r²SCAN run on CaAl2O4 (Fd-3m) finished: volume = 10.7 Å³ per atom [experimental value: CaAl2O4 (P21/c): volume = 12.73 Å³/atom (diffraction)]
Boltzmann equation in r2SCAN+rVV10 run on HgGaSbTe (R3m) (remark: without scattering by electrons) finished: ratio of the best direction's lattice thermal conductivity to the worst's at 300 K by the Boltzmann equation in r2SCAN = 1.80, lattice thermal conductivity in its worst direction at 300 K by the Boltzmann equation in r2SCAN = 1.21 W/(m K), mean lattice thermal conductivity at 300 K by the Boltzmann equation in r2SCAN = 1.85 W/(m K), mean lattice thermal conductivity in r2SCAN with dispersion forces at 300 K in grains of 20 nm = 1.01 W/(m K)
r²SCAN run on tetragonal LaCo2B2 (#139) finished: energy of formation = -0.44 eV per atom
AMSET without the carriers' screening of phonons (r2SCAN's bands fitted to HSE06's, with spin-orbit coupling) run on rhombohedral NaInSe2 (#166) finished: mobility of electrons at 600 K by AMSET = 21 cm²/(V s), peak power factor with electrons at 600 K by AMSET = 9.5 μW/(cm K²), Seebeck coefficient with 10¹⁹ electrons per cm³ at 600 K by AMSET = -349 μV/K, peak figure of merit with electrons at 600 K for an assumed lattice = 0.39, mobility of electrons at 600 K by AMSET along the second-best axis = 24 cm²/(V s), rate at which polar phonons scatter electrons in the pure crystal at 600 K = 225.4 per ps
r2SCAN with the gap of HSE06, with independent particles run on rhombohedral BaCd(CO3)2 (#148) finished: film's extinction coefficient k at 193 nm = 0.04, film's refractive index n at 193 nm = 1.97
r2SCAN+rVV10 run on orthorhombic Ba2SrO3 (#71) finished: bulk modulus = 83 GPa
r2SCAN+rVV10 run on tetragonal La4Co(112) slab (#141), non-spin-polarized finished: surface energy = 0.89 J/m²
r2SCAN, from the optical spectrum run on orthorhombic MnB4 (#58) finished: plasma energy of the free electrons = 2.49 eV